DFT results

- europium(III) tungstate [C2/c, no. 15]: PBE0 spin moment per Eu atom 5.90 μB
- B3 Ba6 Bi1 S12 [P2$_1$/c, no. 14]: optB88-vdW a-axis length 12.934 angstrom, unit cell dimension b 21.164 angstrom, c lattice constant 8.392 angstrom, β 101.59 °
- Bi6Cu3S10I [Pnma]: HSE06+D3 calculated smallest valence-to-conduction band separation at the same k-point 1.46 eV
- Ce-Pt compound CePt [Cmcm, no. 63]: r2SCANh spin moment per Ce atom 1.05 μB
- lithium ferrophosphate [Pnma, no. 62]: r2SCANh spin moment per Fe atom 3.44 μB [experiment: ordered moment 3.93 μB (olivine, single crystal, for Fe, 10 K, single-crystal neutron diffraction)]
- hexagonal rhenium diboride: r2SCAN incompressibility 355 GPa [experiment: bulk modulus 360 GPa (hexagonal ReB2, synchrotron powder XRD in diamond anvil cell)]
- wittichenite BiCu$_3$S$_3$: PET-OMat, harmonic, on a structure that the potential relaxed and DFT didn't (remark: without LO-TO splitting) ω$_{max}$(Γ) 334 cm⁻¹ [experiment: BiCu3S3 (P212121): highest zone-centre phonon 331 cm⁻¹ (film, Raman)]
- rubidium iron molybdate [P-3m1, no. 164]: PBE+U ω$_{max}$(Γ) with LO-TO splitting 943 cm⁻¹
- disilicon dinitride oxide [Cmc2$_1$, no. 36]: r2SCAN isotropic modulus of rigidity 103 GPa, E$_{iso}$ 246 GPa, isotropic Poisson ratio ν 0.197, elastic stiffness coefficient c$_{12}$ 77.6 GPa, elastic stiffness coefficient c$_{13}$ 50.4 GPa, elastic stiffness coefficient c$_{33}$ 341 GPa [experiment: shear modulus 100 GPa (ceramic, 99.6% dense), Young's modulus 220 GPa (ceramic, hot-pressed), Poisson's ratio 0.2 (ceramic, hot-pressed)]
- rutile stannic oxide [P4$_2$/mnm, no. 136]: HSEsol (remark: without LO-TO splitting) ω$_{max}$(Γ) 792 cm⁻¹ [experiment: highest zone-centre phonon 776 cm⁻¹ (rutile, single crystal, B2g, Raman)]
- chalcopyrite copper indium selenide [I-42d, no. 122]: PBE0 calculated smallest valence-to-conduction band separation at the same k-point 1.44 eV [experiment: band gap 0.98 eV (chalcopyrite)]
- LiBaB9O15 [R-3c]: MS2 average volume per atom 11 A^3/atom [experiment: volume 11.37 Å³/atom (293 K, diffraction)]
- palladium monoselenide [P4$_2$/mbc, no. 135]: PBE average volume per atom 21 A^3/atom [experiment: volume 19.50 Å³/atom (153 K, diffraction)]
- wulfenite (PbMoO4) [I41/a], on the r2SCAN structure: G0W0@r2SCAN, plus r2SCAN's shift by spin-orbit coupling calculated VBM–CBM gap 4.2 eV
- Cs2HgSn3Se8 [P212121]: r2SCAN a-axis length 8.067 angstrom, unit cell dimension b 13.093 angstrom, c lattice constant 18.776 angstrom [experiment: a = 7.92, b = 12.666, c = 18.538 Å (293 K, diffraction, on the paper's own axes)]
- B2 HfRh: PBEsol net spin moment 0.0 μB per atom
- La$_2$ZrS$_5$ (lanthanum zirconium sulfide) [Pnma, no. 62]: r2SCAN+rVV10 cohesive energy 6.06 eV atom⁻¹
- manganese selenophosphate [R-3, no. 148]: SCAN (remark: in its own antiferromagnetic order) net spin moment 0.0 μB per atom
- corundum-type rhodium sesquioxide: vdW-DF2 a-axis length 5.319 angstrom, c lattice constant 14.272 angstrom [experiment: a = 5.127 Å (I, corundum, 298 K)]
- cubic cobalt monoxide [Fm-3m, no. 225]: B3LYP static dielectric constant 16 [experiment: static permittivity 13.4 (at 450 MHz)]
- hexagonal CrH [P63/mmc]: r2SCAN cohesive energy 2.86 eV atom⁻¹
- AlB2-type CrB2 [P6/mmm]: MS2 a-axis length 2.948 angstrom, c lattice constant 3.079 angstrom [experiment: a = 2.974, c = 3.071 Å (ceramic, 298 K, X-ray powder diffraction)]
- rock-salt LaN [Fm-3m]: vdW-DF-cx longitudinal acoustic velocity (v$_L$) 5.66 km/s, speed of sound (shear) 3.18 km/s, Debye temperature 400 K [experiment: Debye temperature 300 K (calorimetric)]
- alpha-germanium(II) sulfide: HSEsol average volume per atom 20 A^3/atom [experiment: volume 20.48 Å³/atom (diffraction)]
- caesium triborate [P2$_1$2$_1$2$_1$, no. 19]: PBE0 a-axis length 5.999 angstrom, unit cell dimension b 8.471 angstrom, c lattice constant 9.935 angstrom [experiment: a = 6.18, b = 8.48, c = 9.17 Å (diffraction, on the paper's own axes)]
- paramelaconite (Cu$_4$O$_3$), on the r2SCAN structure: HLE17 calculated smallest valence-to-conduction band separation at the same k-point 0.61 eV [experiment: Cu4O3 (paramelaconite, I41/amd): smallest direct gap 1.37 eV (film, 300 K, UV-Vis-NIR transmission and reflectance)]
- eulytite (bismuth orthosilicate): vdW-DF3-opt2 incompressibility 68 GPa
- Ba2 Cu1 O6 Te1 [C2/m, no. 12]: r2SCAN+rVV10 (remark: the highest polar mode's) Γ-point TO mode frequency 706 cm⁻¹
- CaV2O6 [C2/m]: HSEsol calculated VBM–CBM gap 4.7 eV
- CsDyCdSe$_3$ (cesium dysprosium cadmium selenide) [Cmcm, no. 63]: HSE06+D3 (remark: 4f levels left out) calculated smallest valence-to-conduction band separation at the same k-point 3.16 eV [experiment: band gap 2.57 eV (single crystal, (010) face)]
- ZrSe3 [P21/m]: SCAN a-axis length 5.451 angstrom, unit cell dimension b 3.774 angstrom, c lattice constant 9.695 angstrom, β 97.73 ° [experiment: a = 5.415, b = 3.753, c = 9.473 Å (295 K, powder X-ray diffraction, on the paper's own axes)]
- TbN [Fm-3m]: HSE06+D3 ΔH$_f$ -1.9 eV atom⁻¹ [experiment: formation enthalpy -350 kJ/mol, or -1.8 eV/atom (powder, 298 K, oxide melt solution calorimetry)]